Calculated properties

- Cs2Sn2O3 (space group R-3m): r²SCAN net magnetic moment 0.00 μB/atom
- monoclinic tantalum oxide phosphate (space group No. 9): r²SCAN electronic permittivity 3.68, lowest optical vibration at Γ 50 cm⁻¹, highest vibration at Γ, with the longitudinal shift 1241 cm⁻¹, mean frequency of the polar vibrations 59 cm⁻¹
- orthorhombic Ca5Sb2O2 (space group No. 55): r²SCAN calculated least direct gap 1.33 eV
- CaUO4 (space group R-3m): r²SCAN+rVV10 static dielectric constant 17.5
- tetragonal intermetallic ScNb2Zn2 (space group No. 139): r²SCAN volume 17.7 Å³/atom
- hexagonal intermetallic Th3IrGa2Al3 (space group No. 189): r²SCAN density 9.41 g/cm³, energy above competing phases 21 meV/atom, cohesive energy 5.35 eV/atom, states at Fermi level 0.31 per eV per atom
- AuCu3-type lanthanum tristannide: r²SCAN volume 27.7 Å³/atom; vs experiment: volume 27.34 Å³/atom (diffraction)
- CuI7 (space group P1), gap: HSE06, wavelength: 589, thickness: 500: an independent-particle absorption spectrum (r²SCAN+rVV10, shifted to HSE06's gap) calculated height of the onset of absorption above the band gap 0.37 eV, spread of the onset of absorption between polarisations 0.46 eV, limiting solar efficiency of a film 500 nm thick 24.4 %, birefringence at 589 nm 4.576
- rhombohedral thallium manganese vanadium iodide Tl2MnVI6 (space group No. 148): r²SCAN+U formation energy -0.72 eV/atom
- CaMn2P2 (space group P-3m1): r²SCAN volume 19.5 Å³/atom
- Rb3(PF6)2I (space group R-3c): r²SCAN+rVV10 calculated least direct gap 4.82 eV
- trigonal BaGaO(BO3) (space group No. 143): r²SCAN, of the electrons alone, at long wavelengths refractive index 1.756, birefringence 0.087
- monoclinic cesium indium bromide CsInBr3 (space group No. 14): HSE06 calculated least direct gap 3.93 eV
- Ra3Au (space group R-3c): PBEsol product of λ and the phonons' mean square energy 5 meV², logarithmic mean energy of the phonons that couple 4.6 meV
- trigonal barium scandium tungsten oxide Ba3Sc2WO9 (space group No. 164): HSE06 net magnetic moment 0.00 μB/atom
- orthorhombic YSeI (space group No. 59): HSE06+D3 calculated least direct gap 2.90 eV, density 4.96 g/cm³, energy above competing phases 26 meV/atom
- cubic perovskite NaBeH3: r²SCAN density 1.58 g/cm³, cohesive energy 2.49 eV/atom
- michenerite (BiPdTe): PBEsol with the coupling to phonons Sommerfeld coefficient γ 4.76 mJ/(mol K²)
- Sr3TeO6 (space group R-3): r²SCAN electronic permittivity 3.39, lowest optical vibration at Γ 88 cm⁻¹, highest vibration at Γ, with the longitudinal shift 721 cm⁻¹, mean frequency of the polar vibrations 143 cm⁻¹
- NaMnBi (space group P4/nmm): r²SCAN largest atomic moment 4.27 μB, magnetisation 0.00 T, lead of parallel spins over the best other order -282 meV per magnetic atom; vs experiment: ordered moment 4.5 μB (for Mn, give or take 0.1, at 16 K, by neutron diffraction)
- monoclinic LiSi5BO12 (space group No. 4): HSE06 calculated least direct gap 7.53 eV
- trigonal CaAs2O6 (space group No. 162): r²SCAN+rVV10 lowest optical vibration 200 cm⁻¹, highest vibration at Γ, with the longitudinal shift 791 cm⁻¹, total width of the hyperbolic ranges 272 cm⁻¹
- cubic Be6CH4Cl12 (space group No. 217): r²SCAN+D3 net magnetic moment 0.00 μB/atom
- trigonal cesium gold telluride CsAu3Te2 (space group No. 164): r²SCAN, of the electrons alone, at long wavelengths refractive index 2.423, birefringence 0.161